DFT results

A neutral missing hafnium atom (v_Hf) in HfCoNiSi2 [I-4m2] (25-atom cell) was studied in r2SCAN, where its DOS near E_F (about ±0.4 eV) equals 0.622 states/eV per atom.

ZnCdTe2 [P-4m2] was studied in LDA (remark: doubtful), where its ε(0) equals 12.

Within PBEsol, nickel-site zinc (Zn_Ni) (next to 4 Co, 4 Fe and 4 Ni) in Fe2Co3Ni3 [P4mm] (16.7% Zn) is found to have a DOS near E_F (about ±0.4 eV) of 0.912 states/eV per atom, a spin polarization near the Fermi level of -44.24 %, a total magnetization of the cell of 22.59 Bohr magnetons and a maximum atom-resolved spin moment of 2.646 Bohr magnetons.

Experiment gives bulk Ge2SSe (alloy, Pnma) a band gap of 1.38 eV (polarised absorption and photoreflectance). An atomically thin sheet of Ge2SSe [P21/m] (1 layer) was studied in LDA, where its calculated E_gap equals 1.2 eV.

Within PBE+D3(BJ), a neutral missing oxygen atom (v_O) in lanthanum(III) oxide (La2O3) [P6/mmm] (under +2% of biaxial strain in the (0001) plane, 30-atom cell, La-rich) is found to have an E_form of 0.7 eV.

CoPtNi [P3m1] was studied in MACE-MPA-0 (machine-learned potential), where its bulk elastic modulus equals 216 GPa.

Within PBE, the (010) Fe2PtNi surface [C2/m] (6.7 Å film) is found to have a DOS near E_F (about ±0.2 eV) of 1.008 states/eV per atom, a spin polarization near the Fermi level of -57.42 % and a maximum atom-resolved spin moment of 3.027 Bohr magnetons.

NbNBr [P3m1] was studied in PBE+D3(BJ), where its ΔE_f equals -0.7 eV per atom.

The (001) surface of Pb2P2S7 [C2] (14.6 Å film) was studied in HSE06@PBE, where its valence band maximum below the vacuum level equals 6.4 eV.

Within r2SCAN, actinium-site barium (Ba_Ac) in Ac3In [P63/mmc] (1 in 18) is found to have an energy of substitution of 0.1 eV.

Experimentally, ZrO2 (P42/nmc) has a band gap of 5.8 eV (tetragonal). Within SCAN, zirconium oxide (ZrO2) [P42/nmc] is found to have a calculated E_gap of 4.6 eV.

Sn3S5Se [Cm] was studied in PBEsol+D3(BJ) (remark: doubtful), where its CBM effective mass equals 0.36 m0.

Oxygen-site phosphorus (P_O) in rutile germanium oxide (1 in 16) was studied in PBE+D3, where its total magnetization of the cell equals 1 Bohr magnetons and its maximum atom-resolved spin moment equals 0.943 Bohr magnetons.

Pb4HfZrTi2O12 [I4mm] was studied in PBE (remark: doubtful: it includes the strain energy of another functional's geometry), where its ΔE_f equals -2.4 eV per atom.

Sn3Ge4C [P-43m] was studied in PBE, where its calculated E_gap equals 0.0 eV.

Within HSE06, the (0001) ScInO3 surface [R-3] (14.2 Å film) is found to have a calculated lowest direct bandgap of 4.663 eV.

Within PET-OMat-S (machine-learned potential), Y2Sc3AlN6 [Cm] is found to have an arithmetic mean of the Voigt and Reuss shear moduli of 108.4 GPa, a Young's modulus E in the Hill approximation of 267.0 GPa, a ν (Hill average) of 0.231, a longitudinal acoustic velocity (polycrystalline average) of 8.064 km s⁻¹, an isotropic aggregate V_S of 4.767 km s⁻¹ and a Debye temperature from elastic wave velocities of 681.3 K.

Iridium-site aluminum (Al_Ir) (site 1 of 2) in WIr3O8 [Immm] (1 in 6) was studied in LDA (remark: doubtful: it includes the strain energy of another functional's geometry), where its energy of substitution equals -5.8 eV.

A neutral missing titanium atom (v_Ti) (site 1 of 2) in Ti3CN2 [Immm] (30-atom cell) was studied in PBEsol, where its DOS near E_F (about ±0.4 eV) equals 0.267 states/eV per atom.

the (100) RhIrO4 surface [Cmmm] (12.8 Å film) was studied in PBE, where its electron work function equals 6.4 eV.

In the lab, ZrN (Fm-3m) shows a work function of 3.9 eV. Within PBE, the (001) B1 zirconium mononitride surface (11.5 Å film) is found to have an electron work function of 2.3 eV.

The (11-20) surface of Ge3Si2C3 [P3m1] (8.2 Å film) was studied in SevenNet-l3i5 (machine-learned potential), where its surface energy σ equals 0.6 J/m2.

Cs2NbSbO6 [Fm-3m] was studied in PBEsol, where its ΔE_f equals -1.9 eV per atom.

the (001) Pt2Ni3 surface [C2/m] (12.6 Å film) was studied in PBE, where its magnetic moment equals 0.6 μB/atom.

Within PBEsol, an atomically thin sheet of FeNi2Br6 [C2/m] (1 layer) is found to have a magnetic moment of 0.9 μB/atom.

ScInSiGeO7 [P1] was studied in PBE, where its mean atomic volume equals 13 Å³ per atom.

In the lab, TlCl (Fm-3m) shows a = 6.3 Å (film). thallous chloride (TlCl) [Fm-3m] was studied in PBE, where its lattice constant a equals 6.526 angstrom.

Within PBE+D3(BJ), an atomically thin sheet of Sn3S2Se4 [C2/m] (1 layer) is found to have a valence band maximum below the vacuum level of 6.2 eV.

HgSn3 [P63/mmc] was studied in PBEsol, where its lattice constant a equals 6.553 angstrom, its c equals 5.496 angstrom, its mass per unit volume equals 9.046 g/cm3, its nearest-neighbor distance averaged over all atoms equals 3.269 angstrom and its smallest interatomic separation equals 3.266 angstrom.

As measured, bulk CuCl (F-43m) has a band gap of 3.4 eV (direct). Within PBEsol, the (10-10) beta-cuprous chloride surface (6.6 Å film) is found to have a calculated lowest direct bandgap of 1.149 eV.

the (11-20) HfZr surface [P-6m2] (6.3 Å film) was studied in PW91 (remark: doubtful), where its DOS near E_F (about ±0.2 eV) equals 1.102 states/eV per atom.

Within r2SCAN, the (010) TaNbP2 surface [Pc] (9.4 Å film) is found to have an electron work function of 3.9 eV.